DFT results

nickel chromate in Cmcm / DFT (r2SCAN) / maximum local spin moment: 1.556 μB
lanthanum bismuth iron oxide (LaBiFe2O6) in P4/mmm / DFT (r2SCAN) (remark: doubtful: it includes the strain energy of another functional's geometry) / formation energy from the elements: -1.96 eV per atom
Ga-Pb compound Ga2Pb in P-3m1 / PBEsol+D3(BJ) / density of states within about 0.2 eV of the Fermi energy: 0.378 states/eV per atom / mean Fermi speed: 13.51 10⁵ m/s
ordered In0.25Al0.75N in Cm, -0.5% axial strain in the [001] direction / DFT (PBEsol) / lattice parameter along the a axis: 11.77 Å / lattice parameter b: 3.211 Å / c-axis lattice parameter: 5.546 Å / mass density: 4.503 g/cm3 / mean NN distance: 1.919 Å / shortest N–neighbor distance in the first coordination shell: 1.858 Å
In2Al2AsSb3 in R3m / DFT (PBEsol) / density of states within about 0.2 eV of the Fermi energy: 0.032 states/eV per atom
PbFCl-type bismuth oxide bromide / HSE06@PBE / computed E_gap: 3.07 eV [observed: band gap = 2.6 eV (approximate value)]
Al2CTe in R3m / DFT (r2SCAN) (remark: doubtful: it includes the strain energy of another functional's geometry) / formation energy from the elements: -0.06 eV per atom
Bi3Sb2Te5 in R-3m, +1% uniaxial strain along [0001] / DFT (PBEsol) / cell volume per atom: 31.2 Å^3/atom
Cd4P6ICl in C2 / GLLB-SC / hole conductivity effective mass (directional harmonic mean): 0.550 m_e
NiFe in C2/m / DFT (LDA) / density of states within about 0.2 eV of the Fermi energy: 0.836 states/eV per atom / mean Fermi speed: 3.146 10⁵ m/s / spin polarisation near the Fermi level: -61.89 % / maximum local spin moment: 2.674 μB [observed: NiFe (alloy, Fm-3m): ordered moment = 2.6 μB (for Fe, neutron diffuse scattering)]
Cr2HfCN2 in P3m1 / DFT (PBEsol) / density of states within about 0.2 eV of the Fermi energy: 0.546 states/eV per atom / spin polarisation near the Fermi level: 48.13 % / maximum local spin moment: 2.176 μB
cerium monoxide in Fm-3m / DFT (PBE) (remark: doubtful) / density of states within about 0.2 eV of the Fermi energy: 2.519 states/eV per atom
ordered Sn0.375Si0.125Ge0.5 in Cm, (001) biaxial strain, ε_∥ = +1%, ε_⊥ = 0 / PBE0 (remark: doubtful: the k-mesh, or the interpolation on it, may be too coarse) / computed E_g (direct): 0.479 eV
Ga4PAs3 in P-43m / DFT (PBEsol) / computed E_g (direct): 0.732 eV [observed: Ga4PAs3 (alloy, F-43m): band gap = 1.72 eV (film, photoluminescence)]
gallium telluride, sheet, in-plane strain: +2.4%, biaxial / DFT (r2SCAN) / lowest optical phonon frequency at Γ (imaginary shown as negative): 46.53 cm⁻¹
Ge4S2SeTe in Pmm2 / rev-vdW-DF2 (remark: doubtful) / electron effective mass: 0.15 m_e
Ga2AlInAsBi3 in Cm, +2% uniaxial strain along [010], other dimensions held / DFT (PBE) (remark: doubtful) / density of states within about 0.2 eV of the Fermi energy: 0.070 states/eV per atom
lanthanum scandate in P3m1, external pressure of 12 GPa / hybrid DFT (HSE06) (remark: doubtful: the step to a band edge, which was taken from another method's bands, may not hold here) / computed E_gap: 5.27 eV [observed: LaScO3 (Pnma) at ambient pressure: band gap = 6.0 eV (onset of optical conductivity)]
lanthanum manganese iron oxide (La2MnFeO6) in R-3, +1% axial strain in the [0001] direction / DFT (LDA) (remark: not the ground state) / density of states within about 0.2 eV of the Fermi energy: 0.292 states/eV per atom / spin polarisation near the Fermi level: -100 % / maximum local spin moment: 3.779 μB
zirconium lead germanide (ZrPb4Ge5) in I-4 / DFT (PBEsol) / computed E_g (direct): 0.219 eV
AgBiOTe in P4/nmm, +1.12% shear strain between [100] and [001] / PET-OMAD-S (machine-learned potential) / strain energy: 0.261 meV per atom / τ: 0.356 GPa
GeSi11 in P-4m2, +2.4% (001) biaxial strain / DFT (PBE) / cell volume per atom: 21.3 Å^3/atom
In7NP3As3 in Imm2, -0.75% (001) biaxial strain / DFT (PBEsol) / cell volume per atom: 24.7 Å^3/atom
Fe-Co-Ni compound Fe2Co3Ni3 in P4mm / DFT (PBEsol) / lattice parameter along the a axis: 3.486 Å / c-axis lattice parameter: 6.951 Å / mass density: 9.133 g/cm3 / mean NN distance: 2.451 Å / shortest Fe–neighbor distance in the first coordination shell: 2.439 Å / longest Fe–X distance (X = first-shell neighbor): 2.483 Å
Sb3Se2 in P-42_1m / PET-MAD-S 1.6 (machine-learned potential) / cell volume per atom: 29.4 Å^3/atom
Ti5NbN6 in P-3m1, +2.25% uniaxial strain along [1-100], other dimensions held / DFT (PBEsol) / density of states within about 0.4 eV of the Fermi energy: 0.440 states/eV per atom / strain energy: 7.505 meV per atom / uniaxial tensile stress (negative in compression): 11.15 GPa
zinc indium aluminum oxide (Zn3InAlO6) in R3m, +1% (0001) biaxial strain / DFT (LDA) / cell volume per atom: 11.3 Å^3/atom
scandium indium gallium nitride (ScIn3Ga2N6) in Cm / DFT (PBEsol) (remark: doubtful) / hole conductivity effective mass (directional harmonic mean): 1.241 m_e
ordered AlP0.25As0.75 in Pmm2 / GW (G₀W₀@PBE) / computed E_gap: 1.95 eV
hcp calcium, input structure: Cmcm, No. 63 / DFT (PBE) / density of states within about 0.2 eV of the Fermi energy: 1.179 states/eV per atom / intraband plasma frequency ω_p (isotropic average): 3.645 eV / basal-plane Drude plasma energy ħω_p: 3.270 eV / free-carrier plasma energy in the c direction: 4.297 eV / direction-averaged ρλ: 19.95 10⁻¹⁶ Ω m² / ab-plane ρ × λ: 25.64 10⁻¹⁶ Ω m²
sulfur in Pm-3m / PET-OMat-S (machine-learned potential) / polycrystalline longitudinal sound velocity: 6.278 km/s / shear sound speed (polycrystalline): 2.765 km/s / elastic-constant Debye temperature T_D: 359.8 K [observed: S (α, orthorhombic, Fddd): Debye temperature = 527 K (298 K)]
SrPbSn in P63/mmc / MACE-MPA-0 (machine-learned potential) / Voigt–Reuss–Hill shear modulus: 11.49 GPa / polycrystalline Young's modulus (Hill): 30.63 GPa / elastic tensor component C11: 42.86 GPa / elastic tensor component C12: 26.16 GPa / elastic tensor component C13: 25.17 GPa / elastic tensor component C33: 36.94 GPa